First-principles data

## Al<sub>8</sub>Cu<sub>2</sub>PtRu (#21)
DFT-PBEsol results
unit cell dimension a: 5.004 Å
length of lattice vector b: 8.498 Å
unit cell dimension c: 8.531 Å

## TaHfSe<sub>3</sub>Te (#6), Y dopant on a Hf site (next to 6 Se), 12.5% Y
r2SCAN+D3(BJ) results
remark: doubtful: the cells may differ in a second way, such as a distortion that only some of them made, so their differences needn't come from the stated change
unit cell dimension a: 6.416 Å
length of lattice vector b: 3.668 Å
unit cell dimension c: 12.78 Å
relative change in volume per atom: 1.799 %

## PtCo<sub>2</sub>Fe<sub>3</sub> (#10)
DFT-PBE results
unit cell dimension a: 6.440 Å
length of lattice vector b: 2.791 Å
unit cell dimension c: 8.460 Å
conventional unit cell angle β: 101.2 deg

## SrZn2PSb (P3m1)
DFT-PBEsol results
unit cell dimension a: 4.265 Å
unit cell dimension c: 7.347 Å
ρ<sub>calc</sub>: 5.325 g/cc
average distance from each atom to its closest neighbor: 2.635 Å
mean separation ⟨d⟩ between phosphorus and its 4 closest neighbors: 2.525 Å

## AlN, two-dimensional crystal
DFT (LDA) results
unit cell dimension a: 3.098 Å
thickness between the outermost atoms: 0.000 Å

## HfSSe, two-dimensional crystal
DFT-PBE results
unit cell dimension a: 3.708 Å
thickness between the outermost atoms: 3.024 Å

## tetragonal WO3 (P4/ncc)
DFT-PBEsol results
unit cell dimension a: 5.272 Å
unit cell dimension c: 7.832 Å
ρ<sub>calc</sub>: 7.074 g/cc
average distance from each atom to its closest neighbor: 1.837 Å
minimum nearest-neighbour distance: 1.772 Å
measured: a = 5.288, c = 7.863 Å (diffraction); WO3 (P21/c): density 7.16 g/cm³ (specific gravity)

## bütschliite CaK<sub>2</sub>C<sub>2</sub>O<sub>6</sub>, Al dopant on a C site, 25% Al
DFT (r2SCAN) results
unit cell dimension a: 5.538 Å
unit cell dimension c: 18.09 Å
mean dopant-site bond length (CN = 3): 1.670 Å
relative change in volume per atom: 6.101 %

## half-Heusler SnPtTi (#216)
DFT-PBEsol results
unit cell dimension a: 6.154 Å
measured: a = 6.16 Å (diffraction)

## TiSi (#65)
DFT-PBEsol results
unit cell dimension a: 3.608 Å
length of lattice vector b: 4.137 Å
unit cell dimension c: 3.787 Å
ρ<sub>calc</sub>: 4.463 g/cc
average distance from each atom to its closest neighbor: 2.615 Å
minimum nearest-neighbour distance: 2.615 Å
measured: TiSi (orthorhombic, Pnma): density 4.32 g/cm³ (theoretical density)

## Cu<sub>2</sub>S (#63), As dopant on a S site, 1 in 8
DFT (r2SCAN) results
unit cell dimension a: 3.880 Å
length of lattice vector b: 7.017 Å
unit cell dimension c: 7.198 Å
mean dopant-site bond length (CN = 5): 2.318 Å
relative change in volume per atom: 0.702 %

## Mo<sub>2</sub>W<sub>2</sub>Se<sub>7</sub>Te (#156)
PBE+D3(BJ) results
unit cell dimension a: 3.304 Å
unit cell dimension c: 25.77 Å

## BiSbSeTe<sub>2</sub> (#12)
PBE+D3(BJ) results
unit cell dimension a: 19.82 Å
length of lattice vector b: 4.233 Å
unit cell dimension c: 7.348 Å
ρ<sub>calc</sub>: 7.217 g/cc
average distance from each atom to its closest neighbor: 2.996 Å
conventional unit cell angle β: 97.01 deg

## Li2AgP (P63/mmc)
DFT (r2SCAN) results
unit cell dimension a: 4.331 Å
unit cell dimension c: 7.610 Å

## In3GaTe2Se2 (P3m1)
PBE+D3(BJ) results
unit cell dimension a: 4.114 Å
unit cell dimension c: 16.66 Å

## CdPbSTe (#160), As dopant on a S site, 14.3% As
DFT-PBE results
unit cell dimension a: 4.279 Å
unit cell dimension c: 21.00 Å
mean dopant-site bond length (CN = 6): 2.953 Å
relative change in volume per atom: 0.282 %